Calculated properties

We ran r2SCAN on V₂MoMn (Fm3̄m) and found that its DOS near EF (about ±0.4 eV) is 0.618 states/eV per atom.
When a neutral Cs self-interstitial in Cs₂HgI₄ (P2₁) (28 atoms/cell) is calculated with HSE06, the calculated width of the largest electronic gap close to EF is 1.774 eV, the calculated E_gap (HOMO-LUMO) is 0.636 eV and the highest spin magnetic moment among all atomic sites is 0.321 μ_B.
When Pd substituting for Rh in CrFeRh4Ga2 (P4/mmm) (1 in 16) is calculated with MACE-MPA-0 (machine-learned potential), the energy of substitution is 0.4 eV.
When the (010) face of BaYCuSe₃ (P2₁/m) (film thickness 8.2 Å) is calculated with HISS, the calculated min. direct gap is 2.952 eV.
We ran PBEsol on a neutral H interstitial in RbBeF₃ (P2₁2₁2₁) (40 atoms/cell) and found that its calculated width of the largest electronic gap close to EF is 4.021 eV and its calculated E_gap (HOMO-LUMO) is 4.021 eV.
We ran PBE0 on a neutral N vacancy in RbVN2 (Fd-3m) (32-atom cell) (remark: doubtful) and found that its net spin magnetization integrated over the cell is 0.500 μ_B and its highest spin magnetic moment among all atomic sites is 0.096 μ_B.
When a Hf-on-Mo substitution (site 2 of 2) in beta′-MoO₃ (P2₁/c) (substitution level 1/8) is calculated with HSE12, the calculated E_gap (HOMO-LUMO) is 2.452 eV, the net spin magnetization integrated over the cell is 2 μ_B and the highest spin magnetic moment among all atomic sites is 0.724 μ_B.
When Y₂Rh₂Zn (Immm) is calculated with r2SCAN+D3(BJ), the DOS near EF (about ±0.2 eV) is 0.487 states/eV per atom.
We ran PBEsol on a neutral In vacancy (6-fold site) in CuIn₄MnSe₈ (R3m) (28 atoms/cell) and found that its DOS near EF (about ±0.4 eV) is 0.421 states/eV per atom, its spin polarization near EF is 22.09 %, its net spin magnetization integrated over the cell is 5.21 μ_B and its highest spin magnetic moment among all atomic sites is 3.166 μ_B.
When Ba₂MgF₆ (I4/mmm) is calculated with optPBE-vdW, the average electron effective mass is 0.69 m0.
We ran r2SCAN+rVV10 on a sheet of Cr2PdTe6 (P-31m) (1 layer) and found that its DOS near EF (about ±0.2 eV) is 0.290 states/eV per atom, its spin polarization near EF is 29.00 % and its highest spin magnetic moment among all atomic sites is 3.059 μ_B.
When a vanadium-on-Ti substitution in tetragonal Zn₂TiO₄ (substitution level 1/4) is calculated with DSH (remark: doubtful), the calculated width of the largest electronic gap close to EF is 4.906 eV. In experiments on undoped Zn2TiO4 (cubic inverse spinel, Fd-3m), the optical gap is 3.56 eV (direct Tauc plot, phase assigned within multiphase powder, diffuse reflectance Tauc plot).
When Mo₄W₅Ir₃Pt₃Al₉ (P1) is calculated with PBEsol, the formation enthalpy is -0.2 eV/atom.
When InSb₅Se₄Te₅ (Cm) is calculated with r2SCAN+rVV10 (remark: doubtful: it includes the strain energy of another functional's geometry), the formation enthalpy is -0.2 eV/atom.
When Pb₅S₂Se₃ (Immm) is calculated with r2SCAN+SOC, the formation enthalpy is -0.6 eV/atom.
When the (110) face of Ba₂CaWO₆ (Fm3̄m) (film thickness 5.9 Å) is calculated with HSE06, the calculated E_gap is 3.8 eV. In the lab, bulk Ba2CaWO6 (I4/m) shows an optical gap of 3.6 eV (at room temperature, from the onset of optical absorption).